Computed values

With DFT (PBEsol), we obtain for orthorhombic AlO3Y a lattice constant a of 5.328 angstrom, a cell parameter along the b axis of 7.364 angstrom and a c lattice constant of 5.163 angstrom. In the lab, AlO3Y (Pnma) shows a = 5.329, b = 7.37, c = 5.178 Å (single crystal, single-crystal X-ray diffraction, on the paper's own axes).

With MS2, we obtain for AgGeYb (P-62m, no. 189) a volume per atom of 19.9 Å3/atom. Measurements on it find a volume of 19.81 Å³/atom (diffraction).

With optB86b-vdW, we obtain for orthorhombic YF3 (Pnma) a volume per atom of 12.1 Å3/atom. Measurements on YF3 (Pnma) find a volume of 11.96 Å³/atom (diffraction).

Calculations on ordoñezite (O6Sb2Zn) with r2SCAN meta-GGA yield a calculated minimum vertical gap between the valence and conduction bands of 1.60 eV. Experimentally, it has a band gap of 3.31 eV (single crystal, 295 K, UV-vis absorption edge).